First-principles data

DFT (r2SCAN) gives BiAlPAs [Pmm2, no. 25] a formation energy from the elements of -0.08 eV/atom.
HSE12s gives ω-Ti (uniaxial strain ∥ [0001]: +0.5%) a theoretical E_gap of 0.00 eV. As measured, unstrained Ti (P63/mmc) has a band gap of 0 eV (a metal, no gap).
HSE06+D3 predicts that ZrS2 (zirconium sulfide) [P63mc, no. 186] (under biaxial strain of -0.5% in the (0001) plane) has a theoretical direct band gap of 2.563 eV, a directional harmonic mean hole mass ⟨1/m_h*⟩⁻¹ of 0.397 m₀, an E(ε) − E(0) of 0.656 meV per atom and a mean biaxial stress (tension positive) of -0.807 GPa.
hybrid DFT (HSE06) predicts that Ba6Ni5O15 (barium nickel oxide) [R32, no. 155] has a magnetic moment of 0.08 μB per atom.
DFT (r2SCAN) gives NiMn2NbO6 (nickel manganese niobium oxide) [P1, no. 1] a volume of 10.8 A^3/atom.
r2SCAN+rVV10 gives NaIn4I5 (sodium indium iodide) [R-3m, no. 166] (under biaxial strain of +1.2% in the (0001) plane) a volume of 39.5 A^3/atom.
DFT-PBEsol gives FeCo2Rh [C2/m] a density ρ of 9.883 g/cm^3, a mean nearest-neighbour (NN) spacing of 2.515 angstrom, an a-axis lattice constant of 8.408 angstrom, a lattice constant b of 2.571 angstrom, a lattice constant c of 4.375 angstrom and an angle between the a and c axes of the conventional cell of 100.6 degrees.
DFT-PBEsol gives the Mg-Sc-Rh-Pt compound MgScRhPt [P-42m, no. 111] (remark: doubtful) an energy relative to the F-43m ordering of -9.854 meV per atom.
DFT-PBEsol predicts that YGa3 [Pm-3m] has a volume of 18.6 A^3/atom.
SCAN predicts that Cu2GeS3 [Cm, no. 8] (Cm-ordered) has a theoretical E_gap of 0.00 eV. Experiment gives Cu2GeS3 (Cc) a band gap of 1.59 eV (exciton photoluminescence).
vdW-DF-cx predicts that SrMnF6 (strontium manganese fluoride) [P312, no. 149] (lattice parameters set to CaMnF6 values) has a largest local spin magnetic moment μ_spin of 2.640 Bohr magnetons.
DFT (r2SCAN) predicts that chalcopyrite MgGeAs2 (under biaxial strain of +1.2% in the (100) plane) has a directional harmonic mean hole mass ⟨1/m_h*⟩⁻¹ of 0.194 m₀, an E(ε) − E(0) of 1.792 meV per atom and a mean biaxial stress (tension positive) of 1.000 GPa.
SevenNet-l3i5 (machine-learned potential) predicts that the Eu-Mg compound EuMg5 [P6/mmm, no. 191] has a volume of 27.0 A^3/atom. Experimentally, EuMg5 (P63/mmc) has a volume of 28.07 Å³/atom (diffraction).
rVV10 gives C16H10O4S10 [P-1, no. 2] (P = 2 GPa) (remark: doubtful: the cell isn't fully relaxed) a volume of 11.9 A^3/atom. When C16H10O4S10 (P-1) at ambient pressure is measured, the volume is 13.41 Å³/atom (110 K, diffraction).
PET-OMat-S (machine-learned potential) predicts that Co3Ni4 [I4/mmm] (+1.6% uniaxial strain along [001]) has an E(ε) − E(0) of 1.456 meV per atom and a uniaxial normal stress (compression negative) of 2.700 GPa.
PBEsol+DMFT gives Fe3Cu5 [P2/m] (at 16 GPa) a largest long-lived d-shell local moment in the paramagnetic state of 2.034 Bohr magnetons and an instantaneous d-shell moment (maximum over sites) of 2.414 Bohr magnetons.
PBEsol+SOC predicts that fergusonite CeNbO4 has a magnetic moment of 0.16 μB per atom.
DFT-PBEsol predicts that LaInAl2O6 (lanthanum indium aluminum oxide) [R32, no. 155] has a lowest ω_opt(Γ) (< 0 if imaginary) of -107.6 cm⁻¹, an average high-frequency dielectric constant of 4.791 and an isotropically averaged refractive index n(λ → ∞) of 2.189.
LAK gives Hf2TiWNi2Si6 [Cm, no. 8] (remark: doubtful: the average over energy may be far from the value at the Fermi level itself, and can even change the other way) a density of states within about 0.4 eV of the Fermi energy of 0.506 states/eV per atom.
DFT-PBEsol predicts that VCoGe (vanadium cobalt germanide) [I4mm, no. 107] has an elastic constant C13 of 178.0 GPa, an elastic constant C33 of 266.6 GPa, an elastic constant C44 of 101.4 GPa, a polycrystalline Poisson's ratio ν (Hill average) of 0.339, an aggregate compressional wave velocity V_P of 6.058 km s⁻¹ and a polycrystalline transverse sound velocity of 2.990 km s⁻¹.
CHGNet 0.3.0 (machine-learned potential) predicts that the Nb-W-Al compound NbW6Al [P4/mmm, no. 123] (under biaxial strain of +2.4% in the (001) plane) has an E(ε) − E(0) of 7.625 meV per atom and a mean biaxial stress (tension positive) of 3.215 GPa.
rVV10 gives Zr2NbReS8 (zirconium niobium rhenium sulfide) [Imm2, no. 44] (uniaxial strain ∥ [001]: -0.75%) a volume of 20.8 A^3/atom.
DFT (r2SCAN) predicts that Ge2SnTiO6 [Fm-3m, no. 225] has an electron effective mass m* of 0.31 m₀.
DFT-PBEsol gives InSbCl6 [C2/m, no. 12] a volume of 29.0 A^3/atom.